PBE predicts that LiC2 (P6/mmm, #191) has a total magnetic moment per atom of 0.0 Bohr magnetons per atom.

r²SCAN gives Si: silicon with 1 N and 2 O added, and 2 Si removed, in charge state −1, structure ab844a a total energy change from the initial state of -0.22 eV.

r²SCAN predicts that the (201) surface of Sr-hardystonite (Sr2ZnSi2O7) has a surface energy per unit area of 1.2 J m-2.

As measured, TiSn2O4 (P42/mbc) has an optical gap of 1.5 eV (roughly, the onset of the photovoltage, at an unstated temperature, by surface photovoltage spectroscopy, on a powder) and a band gap of 1.5 eV (powder, surface photovoltage spectroscopy). HSE06 predicts that TiSn2O4 (P4_2/mbc, #135) has a calculated direct gap Eg^dir of 1.99 eV and a calculated fundamental gap including spin–orbit effects of 1.95 eV.

PBE gives the (001) surface of Ba2NiSn3 (Pmmn, #59) (treated as non-magnetic) a surface energy per unit area of 0.2 J m-2.

r²SCAN gives ordered YOI0.5Cl0.5 (R3m, #160) a total magnetic moment per atom of 0.0 Bohr magnetons per atom.

PET-MAD, on a structure that it relaxed and DFT didn't predicts that the (110) surface of PdTl (Pm-3m, #221) has a MLIP adsorption energy E_ads of H at the MLIP-relaxed geometry of -0.12 eV.

Experimentally, BaSe (Fm-3m) has an electronic permittivity of 4.97 (rock-salt). r²SCAN gives rock-salt BaSe a clamped-ion permittivity ε∞ computed with the r2SCAN functional of 4.75.

VASP (HSE06 single points, Freysoldt) predicts that a gate stack of 2 nm HfO2 on 1.4 nm SiO2 with isolated Zr dopants in the HfO2 has an Eb of 0.000 eV, a log₁₀ of the threshold voltage shift ΔVth in mV of -0.742, a log10 of the gate leakage J_leak in A cm⁻² of -3.35 and a log10 of the random telegraph noise in µV of 1.97.

r²SCAN predicts that HfO2: monoclinic HfO2 with 1 Cu, 1 F and 1 H added, and 1 O removed, in charge state +1, structure 7be963 has a total energy change from the initial state of -2.37 eV.

PBE gives the (0001) surface of Ba2Sr2Cu13 (R-3m, #166) a work function of 2.1 eV.

HSE06 momentum matrix elements and transition energies predicts that Ga32In4N36:As has an electron capture coefficient (radiative) of 5.05 10⁻¹³ cm³/s.

HSE06 gives CsAu(BrO3)4 (C2, #5) a calculated electronic band gap of 3.8 eV.

VASP (RPBE) gives Pd/Ir(111) at −1% strain an εd of -2.06 eV, an energy change of the most favourable swap with the second atomic layer of 0.57 eV, a residual of OH from the linear scaling relationship (LSR) of 0.07 eV and an ORR overpotential η_ORR of 0.666 V.

r²SCAN gives VRe2Si2 (I4/mmm, #139) a total magnetic moment per atom of 0.2 Bohr magnetons per atom.

r²SCAN predicts that Rb2ZrF6 (P-3m1) has an E_form of -3.7 eV per atom.

VASP (PBEsol with hybrid band edges) predicts that WSe2 grown in a hydrogen ambient (10^−3.5 bar, 600 °C, anion share 0.3) with Nb at a doping level of 10^19.6 cm⁻³ and given a post-growth anneal at 425 °C has a log10 hole carrier concentration (cm-3) of 18.76, a base-10 logarithm of the equilibrium solubility in cm⁻³ of 20.35 and a supersaturation (μ − μ_sat) of -0.354 eV.

VASP (PBE, half hole) predicts that the H2P–Si(O)–Si–F surface dimer at −0.3% strain has a Si(2p) core-electron binding energy shift at the right atom of 0.94 eV.

r2SCAN+rVV10 gives LaAgC (P2_1/c, #14) (treated as non-magnetic) a density ρ of 7.02 g/cm^3, a crystal binding energy relative to isolated atoms of 5.30 eV per atom and a DOS at the Fermi level of 0.373 per eV per atom.

HSE (33% exact exchange) defect energies in mass action predicts that SnSe grown in a hydrogen ambient (10^−2.5 bar, 325 °C, anion share 1) with Na at a doping level of 10^18.15 cm⁻³ and given a post-growth anneal at 275 °C (remark: an upper limit) has a log10 of the compensating charge concentration in cm⁻³ of 12.

HSE (33% exact exchange) with charged-cell correction predicts that GaAs, doped with 10^17.5 cm⁻³ Cd, grown at 675 °C with anion share 0.4 has an acceptor level EA of 0.0342 eV.

BEEF-vdW gives MgRhIn2 (Fm-3m, #225) a total magnetic moment per atom of 0.0 Bohr magnetons per atom.

r²SCAN predicts that K3ThSbO6 (R-3c, #167) has an E_form of -2.2 eV per atom.

VASP (PBEsol) gives GaAs–GaP alloy (15% GaP) doped with Be to 10^19.3 cm⁻³, grown at 720 °C, anion share 0.9 and a hydrogen partial pressure of 10^−1 bar, with a post-growth anneal at 550 °C a log10 hole carrier concentration (cm-3) of 19.30.